orthorhombic Rh2Sn3Pb intermetallic (space group Fmm2), at 12 GPa
functional: DFT-HSE06
minimum optical phonon frequency ω_min at the Γ point (imaginary modes negative): 97.81 cm^-1

ilmenite-type MgGeO3 (space group R-3)
functional: DFT (LDA)
volume: 9.5 Å^3/atom
lab value: volume 9.67 Å³/atom (diffraction)

orthorhombic CaCu2SiS2Se2 (space group Fmm2)
functional: DFT-PBEsol
remark: doubtful: it relaxed to a cell whose proportions differ from the given one's by over 8%
hole effective mass (harmonic mean over directions): 0.627 m_0
isotropic shear modulus μ (Hill approximation): 22.19 GPa
Young's modulus (Voigt–Reuss–Hill average): 59.74 GPa
isotropic Poisson ratio (VRH): 0.346
longitudinal acoustic velocity (polycrystalline average): 4.735 km/s

rhombohedral rubidium rhodium oxide RbRhO2 (space group R-3m)
functional: DFT-PBEsol
volume: 13.2 Å^3/atom

Rb2HfCl4Br2 (space group I4/m)
functional: DFT-PBEsol
volume: 30.6 Å^3/atom

trigonal Mg2Cd2S3Se (space group P3m1)
functional: DD-PBE0
computed minimum direct band gap: 2.781 eV

monoclinic ordered Si0.5Ge0.25Sn0.25 (space group Cm), -1% uniaxial strain along [010]
functional: GFN1-xTB (tight binding)
strain energy Es: 0.475 meV atom⁻¹
stress along the uniaxial loading direction (positive for tension): -0.721 GPa

orthorhombic Al3Ga2PAs4 (space group Imm2), at 0.5 GPa
functional: DFT-r2SCAN
minimum optical phonon frequency ω_min at the Γ point (imaginary modes negative): 70.97 cm^-1